Computed values

[r2SCAN+D3(BJ)] NbW2MoS8 (Pmm2), neutral Nb-on-S antisite (next to 2 Mo and 1 W), 24-atom cell (remark: doubtful): density of states within about 0.4 eV of the Fermi level = 0.218 states/eV per atom
[LDA] TiPtSe3Te, two-dimensional (2D) nanosheet (remark: doubtful): density of states within about 0.4 eV of the Fermi level = 0.245 states/eV per atom
[PBEsol] TiCo2NiSi2 (Pmc2_1): density of states within about 0.4 eV of the Fermi level = 0.682 states/eV per atom
[PBE] α-molybdenum digermanide, neutral Ge-site vacancy (8-fold site), 24 atoms/cell: density of states within about 0.4 eV of the Fermi level = 0.445 states/eV per atom
[r2SCAN] MnCo2Ni (Pmm2): density of states within about 0.4 eV of the Fermi level = 0.814 states/eV per atom, spin polarisation near the Fermi level = -57.87 %, largest spin moment on one atom = 3.382 μB
[LDA] Cu3Mg2CdP4 (P-42m): density of states within about 0.4 eV of the Fermi level = 0.441 states/eV per atom
[LDA] Ta2W2Se7Te (P1): density of states within about 0.4 eV of the Fermi level = 0.487 states/eV per atom
[PBE] Sn3SiGe4 (P-43m), P substituting for Ge, 12.5% P: density of states within about 0.4 eV of the Fermi level = 0.176 states/eV per atom
[PBE] C54 titanium disilicide (Fddd), Sb-for-Si substitution, +2.4% equibiaxial strain parallel to (001), Sb doping level 25%: density of states within about 0.4 eV of the Fermi level = 0.389 states/eV per atom
[MS2] VTaNbC3 (P3m1), neutral native C interstitial, 24 atoms/cell: density of states within about 0.4 eV of the Fermi level = 0.339 states/eV per atom
[r2SCAN] PdNiSi (P31m): density of states within about 0.4 eV of the Fermi level = 0.243 states/eV per atom
[GFN1-xTB (tight binding)] TiMoS2Se2 (P-6m2), neutral S-on-Se antisite, 24-atom cell (remark: doubtful: it relaxed to a cell whose proportions differ from the given one's by over 8%): density of states within about 0.4 eV of the Fermi level = 0.556 states/eV per atom
[PBEsol] CoZn3O4 (Pm), B substituting for Zn (site 3 of 3), 1 in 12 (remark: doubtful): density of states within about 0.4 eV of the Fermi level = 0.192 states/eV per atom
[r2SCAN] HfTaC2 (P4/mmm): density of states within about 0.4 eV of the Fermi level = 0.246 states/eV per atom
[PBE] NiSbSe4 (P2/m): density of states within about 0.4 eV of the Fermi level = 0.475 states/eV per atom
[PBEsol] Ti3VO8 (C2/m) (remark: doubtful): density of states within about 0.4 eV of the Fermi level = 0.286 states/eV per atom, spin polarisation near the Fermi level = 83.26 %
[PBE] ordered W0.75Mo0.25Si2 (Pmmm): density of states within about 0.4 eV of the Fermi level = 0.140 states/eV per atom
[PBEsol] barium ferroniobate (P4/mmm), Sc-for-Ba substitution, sublattice concentration 1/6 (remark: not the ground state): density of states within about 0.4 eV of the Fermi level = 0.266 states/eV per atom, spin polarisation near the Fermi level = -47.56 %, net spin moment of the cell = 11.53 μB, largest spin moment on one atom = 3.256 μB
[MS2] ordered Hf0.8Ti0.2N (R-3m): density of states within about 0.4 eV of the Fermi level = 0.337 states/eV per atom
[rev-vdW-DF2] tin monophosphide (P-3m1), Pb-for-Sn substitution, sublattice concentration 1/18: density of states within about 0.4 eV of the Fermi level = 0.212 states/eV per atom
[r2SCAN] Fe7CoNi6 (P4/mmm): density of states within about 0.4 eV of the Fermi level = 0.616 states/eV per atom, spin polarisation near the Fermi level = -58.88 %, largest spin moment on one atom = 2.863 μB
[optB88-vdW] C40 niobium disilicide (P6_422): density of states within about 0.4 eV of the Fermi level = 0.329 states/eV per atom
[rSCAN] ZrNbO4 (P-4m2), Hf-for-Zr substitution, sublattice concentration 1/4 (remark: doubtful): density of states within about 0.4 eV of the Fermi level = 0.504 states/eV per atom
[revTPSS] RhAl2 (Fm-3m), Si-for-Al substitution, sublattice concentration 1/16: density of states within about 0.4 eV of the Fermi level = 0.422 states/eV per atom
[r2SCAN] ordered W0.5Mo0.5Ge0.5Si1.5 (P4mm), with +2% equibiaxial strain applied parallel to (001): density of states within about 0.4 eV of the Fermi level = 0.122 states/eV per atom
[PBE] TiSnSe4, Bi substituting for Se (next to 1 Sn and 2 Ti) in a sheet, 12.5% Bi: density of states within about 0.4 eV of the Fermi level = 0.284 states/eV per atom
[PBEsol] Au5Sb (R32), P substituting for Sb, 1 in 4: density of states within about 0.4 eV of the Fermi level = 0.312 states/eV per atom
[LDA] Fe3Sn (P6_3/mmc): density of states within about 0.4 eV of the Fermi level = 0.833 states/eV per atom, spin polarisation near the Fermi level = -25.70 %, largest spin moment on one atom = 2.208 μB [experiment: ordered moment 2.2 μB (for Fe, saturation magnetisation)]
[PBE] ZrTiPt2Si4 (Pm): density of states within about 0.4 eV of the Fermi level = 0.470 states/eV per atom
[PBEsol] Nb4VSe8 (P6_3/mmc), neutral Se-site vacancy (3-fold site), 26 atoms/cell: density of states within about 0.4 eV of the Fermi level = 0.457 states/eV per atom, spin polarisation near the Fermi level = 22.93 %, net spin moment of the cell = 4.292 μB, largest spin moment on one atom = 1.647 μB
[PBEsol] TiTaNb2C4 (P4mm): density of states within about 0.4 eV of the Fermi level = 0.328 states/eV per atom
[PBEsol] gamma-nickel, substitutional Au impurity, sublattice concentration 1/27: density of states within about 0.4 eV of the Fermi level = 1.476 states/eV per atom, spin polarisation near the Fermi level = -70.51 %, net spin moment of the cell = 17.05 μB, largest spin moment on one atom = 0.714 μB